| crystal | symmetry | case | functional | remark | mean electron effective mass [m_e] | experiment |
|---|---|---|---|---|---|---|
| cubic PbHfO3 | Pm-3m | - | RPBE | - | 0.28 | - |
| delafossite CuYO2 | R-3m | - | DFT-PBE | - | 0.69 | - |
| LaTeF | P4/nmm | - | DFT-PBEsol | - | 0.41 | - |
| hafnium nickel silicide HfNiSi | F$\bar{4}$3m | - | DFT-PBEsol | - | 0.62 | - |
| gallium aluminum indium nitride Ga$_{3}$AlIn$_{2}$N$_{6}$ | P31m | uniaxial strain ∥ [1$\bar{1}$00]: +3% | DFT-r2SCAN | - | 0.15 | - |
| ordered Sn$_{0.1}$Si$_{0.4}$Ge$_{0.5}$ | Imm2 | applied [001]–[100] shear of +1.5% | DFT-PBE | doubtful: the gap is so narrow that the bands may be inverted | 0.13 | - |
| Pb$_{2}$MgSe$_{2}$Te | P$\bar{3}$m1 | uniaxial strain ∥ [0001]: +2.4% | DFT (LDA) | doubtful: the gap is so narrow that the bands may be inverted | 0.20 | - |
| ordered Hf$_{0.6}$Zr$_{0.4}$S$_{2}$ | - | ultrathin sheet, uniaxial strain of +1% parallel to the shortest primitive vector | DFT-r2SCAN | doubtful | 0.56 | - |
| YAlO3 | R-3 | - | DFT-PBEsol | doubtful | 0.63 | - |
| InGaP2 | Cm | at 1 GPa | DFT-PBEsol | - | 0.09 | InGaP2 (alloy, F-43m): electron mass 0.092 m_e (film, optically detected cyclotron resonance) |
| Pb2YInSe5 | Cmc21 | - | DFT (LDA) | - | 0.25 | - |
| wurtzite boron monophosphide | - | - | WC | - | 0.34 | BP (zincblende, F-43m): electron mass 0.67 m_e (300 K) |